First-principles data

Within PET-OMat-S (machine-learned potential), NiAs-type IrSn (-1.6% equibiaxial strain in (0001)) is found to have a volume of 20 Å³ per atom. Measurements on unstrained IrSn (P63/mmc) find a volume of 19.05 Å³/atom (diffraction).
nickel boride (Ni2B) [I4/mcm] was studied in GGA-PBE, where its volume equals 9 Å³ per atom. When it is measured, the volume is 8.82 Å³/atom (diffraction).
Within PBE+D3, zincblende ZnS (uniaxial strain ∥ [110]: +1%) is found to have a volume of 19 Å³ per atom. Experiment gives unstrained ZnS (F-43m) a volume of 19.09 Å³/atom (diffraction).
Within DFT-LDA, the Pt-Cu-Al compound PtCuAl [Imm2] is found to have a volume of 13 Å³ per atom.
Within MACE-MPA-0 (machine-learned potential), cadmium telluride (CdTe) (P = 1.5 GPa) is found to have a volume of 35 Å³ per atom. Measurements on CdTe (F-43m) at ambient pressure find a volume of 34.01 Å³/atom (diffraction).
Within GFN1-xTB (tight binding), Pt (P = 10 GPa) is found to have a volume of 17 Å³ per atom. Experiment gives Pt (Fm-3m) at ambient pressure a volume of 15.08 Å³/atom (diffraction).
fluorite CdF2 [Fm-3m] (+1.5% equibiaxial strain in (001)) was studied in GGA-PBE, where its volume equals 14 Å³ per atom. When unstrained CdF2 (Fm-3m) is measured, the volume is 13.03 Å³/atom (diffraction).
Within PET-OMAD-S (machine-learned potential), Li2ClF [P4/mmm] is found to have a volume of 13 Å³ per atom.
HfTi2N3 [P-3m1] was studied in GGA-PBE, where its volume equals 10 Å³ per atom.
Within PET-OMat-S (machine-learned potential), yttrium carbide (Y2C) [R-3m] (+3% equibiaxial strain in (0001)) is found to have a volume of 24 Å³ per atom. When unstrained Y2C (R-3m) is measured, the volume is 22.71 Å³/atom (diffraction).
Within PET-OMAD-S (machine-learned potential), rock-salt HfN [Fm-3m] (at 3 GPa) is found to have a volume of 11 Å³ per atom. Experiment gives HfN (Fm-3m) at ambient pressure a volume of 11.53 Å³/atom (diffraction).
LuNiC2 [Amm2] was studied in PET-OMat-S (machine-learned potential), where its volume equals 12 Å³ per atom.
Within PET-OMAD-S (machine-learned potential), lutetium titanium nitride (LuTi3N4) [Pm-3m] is found to have a volume of 10 Å³ per atom.
Within DFT-LDA, B2 RuAl is found to have a volume of 13 Å³ per atom. Measurements on RuAl (Pm-3m) find a volume of 13.39 Å³/atom (diffraction).
gallium aluminum phosphide (Ga2AlP3) [I-4m2] was studied in PET-OMAD-S (machine-learned potential), where its volume equals 20 Å³ per atom.
tin lead selenide (Sn3PbSe4) [Pm-3m] was studied in r²SCAN+rVV10, where its volume equals 27 Å³ per atom.
Within r2SCAN meta-GGA, Sc2PC2 [I4/mmm] is found to have a volume of 13 Å³ per atom.
GaB3P4 [P-43m] was studied in PET-OMAD-S (machine-learned potential), where its volume equals 13 Å³ per atom.
Within DFT-LDA, zirconium hafnium carbide (Zr2HfC3) [I4/mmm] is found to have a volume of 12 Å³ per atom.
B2 CoAl [Pm-3m] (+1.5% biaxial strain in the (111) plane) was studied in PET-MAD-S 1.6 (machine-learned potential), where its volume equals 12 Å³ per atom.
Zr2CN [P4/mmm] was studied in r2SCAN meta-GGA, where its volume equals 13 Å³ per atom.
the Pt-Au-Cu compound PtAuCu6 [Fm-3m] was studied in GGA-PBE, where its volume equals 13 Å³ per atom.
silver copper antimonide (AgCu2Sb) [P-6m2] was studied in PET-OMat-S (machine-learned potential), where its volume equals 18 Å³ per atom.
Within PET-MAD-S 1.6 (machine-learned potential), titanium indium carbide (Ti2InC) [P63/mmc] is found to have a volume of 15 Å³ per atom.
Within RPBE, NaCl-type ScS is found to have a volume of 18 Å³ per atom. Experiment gives it a volume of 17.23 Å³/atom (diffraction).
WRuSi [F-43m] was studied in r2SCAN meta-GGA, where its volume equals 16 Å³ per atom.
GeSi3 [P3m1] (-2% biaxial strain in the (0001) plane) was studied in Tersoff (force field), where its volume equals 20 Å³ per atom.
wurtzite MgS was studied in DFT-LDA, where its volume equals 22 Å³ per atom. When MgS (Fm-3m) is measured, the volume is 17.61 Å³/atom (diffraction).
Within WC, TaNbC2 [P4/mmm] is found to have a volume of 11 Å³ per atom.
Within r2SCAN meta-GGA, Al2PSb [R3m] is found to have a volume of 25 Å³ per atom.
YTiN2 [P4/mmm] was studied in PET-OMAD-S (machine-learned potential), where its volume equals 12 Å³ per atom.
PbSi3O8 [Immm] was studied in GGA-PBEsol, where its volume equals 9 Å³ per atom.